Simulation summary

Within RPBE, AlNbNi₂ (#225) is found to have a mean atomic volume of 14 Å³/atom.
roaldite (tetrairon nitride) was studied in PBE0, where its mean atomic volume equals 11 Å³/atom. In the lab, Fe4N (P-43m) shows a volume of 10.89 Å³/atom (diffraction).
lithium tetraborate (#110) was studied in DFT-HSE06, where its mean atomic volume equals 9 Å³/atom. When Li2B4O7 (I41cd) is measured, the volume is 8.85 Å³/atom (diffraction).
Within vdW-DF2, Fe₂BaSe₃ (#62) is found to have a mean atomic volume of 28 Å³/atom. In the lab, it shows a volume of 24.50 Å³/atom (5 K, diffraction).
RbPSe6 (Pca21) was studied in r2SCAN+D3, where its mean atomic volume equals 29 Å³/atom. Measurements on RbPSe6 (Pca21) find a volume of 28.92 Å³/atom (293 K, diffraction).
SnCdTl₂Se₄ (#121) was studied in DFT (LDA), where its mean atomic volume equals 26 Å³/atom.
beryllonite (sodium beryllium phosphate) (#14) was studied in DFT-PBE, where its mean atomic volume equals 11 Å³/atom. Experimentally, NaBePO4 (P21/c) has a volume of 10.65 Å³/atom (diffraction).
rock-salt europium monoxide was studied in DFT-PBE, where its mean atomic volume equals 16 Å³/atom. Experiment gives it a volume of 17.01 Å³/atom (diffraction).
Within vdW-DF-cx, AuCu3-type Pt₃Y is found to have a mean atomic volume of 17 Å³/atom. When it is measured, the volume is 16.93 Å³/atom (diffraction).
Within LAK, α-zirconium monosilicide (#62) is found to have a mean atomic volume of 18 Å³/atom. Measurements on it find a volume of 17.41 Å³/atom (diffraction).
Within MS2, β-manganese sulfide is found to have a mean atomic volume of 21 Å³/atom. Experimentally, it has a volume of 21.95 Å³/atom (diffraction).
L21 GaFeCo₂ was studied in LAK, where its mean atomic volume equals 12 Å³/atom. When GaFeCo2 (Fm-3m) is measured, the volume is 11.80 Å³/atom (diffraction).
Within DFT-r2SCAN, CsVO3 (Pbcm) is found to have a mean atomic volume of 20 Å³/atom. Measurements on it find a volume of 19.11 Å³/atom (diffraction).
Within DFT-r2SCAN, YNiAl (P-62m) is found to have a mean atomic volume of 18 Å³/atom.
celestine (strontium sulfate) was studied in HSEsol, where its mean atomic volume equals 13 Å³/atom. Experimentally, it has a volume of 12.83 Å³/atom (diffraction).
aluminum nitride (#216) was studied in BEEF-vdW, where its mean atomic volume equals 11 Å³/atom. When AlN (P63mc) is measured, the volume is 10.43 Å³/atom (diffraction).